Computed values

With r2SCAN+U+rVV10, we obtain for cubic CsFeO₂ a magnetic moment per atom of 0.00 μB/atom.

Calculations on CeNiPt₄ [P6̄m2, #187] with r²SCAN yield an E_form of -0.71 eV per atom.

With PET-OMAD corrected by PBEsol, we obtain for BeV₂O₆ [I4/mmm, #139] (temperature: 800) a max(α_a, α_b, α_c) − min(α_a, α_b, α_c) for 300–800 K (MD, DFT-corrected potential) of 2.1 ×10⁻⁶ K⁻¹.

With PBE, we obtain for RbGd2F7 [P4/mbm] a maximum local moment m_max of 6.79 μ_B, a magnetic polarization J of 0.00 T and an energy by which FM order is favored over the best competing order of -1 meV per magnetic atom.

Calculations on Sr(OH)2 [Pnma] with r2SCAN+rVV10, quasi-harmonic to first order yield a direction-averaged linear expansion coefficient α_L(300 K) computed with the r2SCAN functional of 19.7 ×10⁻⁶ K⁻¹, an average Grüneisen parameter at 300 K (r2SCAN) of 1.09 and a r2SCAN thermal pressure coefficient at 300 K of 2.61 MPa/K.

With r²SCAN, we obtain for Ho₄OsZn₃ [P4/mmm, #123] an E_form of -0.42 eV per atom.

With HSE06, we obtain for Na₂ZnH₄ [Cmcm, #63] a calculated direct gap E_g^dir of 4.51 eV.

Calculations on Li₃Co₂Fe₂O₈ [C2/m, #12] with r²SCAN yield a maximum local moment m_max of 3.85 μ_B, a magnetic polarization J of 0.26 T and an energy by which FM order is favored over the best competing order of -32 meV per magnetic atom.

Calculations on potassium fluoroformate [I4₁cd, #110] with r²SCAN yield a magnetic moment per atom of 0.00 μB/atom.

Calculations on lithium manganese oxide [R3m, #160] with PBE yield an E_form of -1.81 eV per atom. Experiment gives LiMn2O4 (Fd-3m) a formation enthalpy of -1381 kJ/mol (298 K).

With r²SCAN, we obtain for SrAlSnH [P4/nmm, #129] an atomic volume of 22.1 Å3/atom.

With PBE, we obtain for YIrB [P2₁3, #198] a magnetic moment per atom of 0.00 μB/atom.

Calculations on B2 rubidium hydride with r²SCAN yield a rigidity modulus of 11.4 GPa and an E of 27 GPa.

With r2SCAN+rVV10, we obtain for Tl₃PdBr₅ [Immm, #71] a maximum local moment m_max of 0.86 μ_B, a magnetic polarization J of 0.00 T and an energy by which FM order is favored over the best competing order of -60.4 meV per magnetic atom.

With PBE, we obtain for Yb₇Au₃ [P6₃mc, #186] a magnetic moment per atom of 0.00 μB/atom.

Calculations on Tl2InGaTe4 [I-42m] with r²SCAN yield an atomic volume of 33.0 Å3/atom.

Calculations on TlInThF₆ [P6̄, #174] with HSE06 yield a magnetic moment per atom of 0.00 μB/atom.

With r²SCAN, we obtain for copper iron sulfide [P1, #1] an E_form of -0.51 eV per atom. In experiments on CuFeS2 (tetragonal, I-42d), the formation enthalpy is -190.4 kJ/mol (298 K).

Calculations on Na₂TlAs [Fm3̄m, #225] with r²SCAN yield a compression modulus of 32 GPa.

Calculations on C3PN3 [R3c] with r2SCAN+D4 yield a calculated density of 1.38 g/cc and a decomposition energy ΔE_d (compound minus competing phases) of 838 meV atom⁻¹.

With r2SCAN+rVV10, we obtain for MgMnTe₂ [P3̄m1, #164] a magnetic moment per atom of 0.00 μB/atom.

With DFT (r2SCAN), we obtain for copper(III) oxide [R3̄c, #167] (start: r²SCAN) a r2SCAN mean-field band gap underlying one-shot GW of 0.67 eV.

With r²SCAN, we obtain for NiP [Pbca] an E_form of -0.47 eV per atom.

Calculations on silica [Fd3̄m, #227] with PBE yield a calculated density of 1.92 g/cc, a decomposition energy ΔE_d (compound minus competing phases) of 16 meV atom⁻¹ and an E_coh per atom of 6.37 eV per atom. When it is measured, the density is 2.2 g/cm³ (β-cristobalite, high-temperature form). When SiO2 (α-quartz, P3121) is measured, the cohesive energy is 6.41 eV per atom.